Calculated properties

When MgLi2PbS4 (magnesium lithium lead sulfide) (space group I-42m, no. 121) is calculated with DD-r2SCANH, the calculated electronic band gap is 2.7 eV.

We ran LC-ωPBE on ordered Ge1.5Si1.5N4 (space group R3, no. 146) (uniaxial [0001] strain of +3%) and found that its calculated electronic band gap is 10.2 eV.

When CuHg2GaS4 (space group I-42m) is calculated with N12-SX, the calculated electronic band gap is 1.1 eV.

We ran hybrid DFT (HSE06) on CsGeS3 (space group P-1, no. 2) and found that its calculated electronic band gap is 2.6 eV.

When Pb2Cd2S3Te (space group R3m, no. 160) is calculated with DFT-PBEsol, the calculated electronic band gap is 0.6 eV.

When ZnV2O6 (zinc vanadium oxide) (space group C2, no. 5) (uniaxial ε_[100] = -3%, ε_⊥ = 0) is calculated with hybrid DFT (HSE06), the calculated electronic band gap is 4.1 eV. Experimentally, ZnV2O6 (C2) has an optical gap of 2.09 eV (from a Tauc plot for an indirect gap, at an unstated temperature, by diffuse reflectance, on a powder).

We ran DSH on Cs2Rb2KCuSb2 (space group R-3m) (+2% biaxial strain in the (10-10) plane) and found that its calculated electronic band gap is 1.5 eV.

We ran rev-vdW-DF2 on Hf2ZrVSe8 (hafnium zirconium vanadium selenide) (space group C2/m, no. 12) and found that its calculated electronic band gap is 0.0 eV.